Computed values

Q: What does PBE+D3(BJ) give for Mg2SO (P4/mmm) (remark: doubtful: it includes the strain energy of another functional's geometry)?
A: The ΔEf is -1.85 eV per atom.

Task: estimate the GGA-PBE result for potassium bismuthate (R-3, no. 148).
Answer: ΔEf -1.19 eV per atom

Q: What does PBE+D3(BJ) give for Ge2RhVTe6 (R3, no. 146)?
A: The ΔEf is -0.18 eV per atom.

Task: estimate the MACE-MPA-0+D3(BJ) (machine-learned potential) result for keatite (silicon(IV) oxide) (remark: doubtful: it relaxed to a cell whose proportions differ from the given one's by over 8%).
Answer: ΔEf -2.99 eV per atom
In experiments on SiO2 (alpha, P3121), the formation enthalpy is -910.94 kJ/mol (298 K).

Q: What does SCAN give for γ-TiCu (remark: doubtful: it includes the strain energy of another functional's geometry)?
A: The ΔEf is -0.18 eV per atom.
Experiment gives it a formation enthalpy of -22.25 kJ/mol (calorimetry).

Q: What does TPSS give for aluminum germanide (Al3Ge) (P63/mmc, no. 194)?
A: The ΔEf is 0.09 eV per atom.

Task: estimate the SevenNet-l3i5 (machine-learned potential) result for tantalum niobium nitride (TaNbN2) (Imm2, no. 44).
Answer: ΔEf -1.15 eV per atom

Task: estimate the GGA-PBE result for BeCdSn2P4 (I-4).
Answer: ΔEf -0.16 eV per atom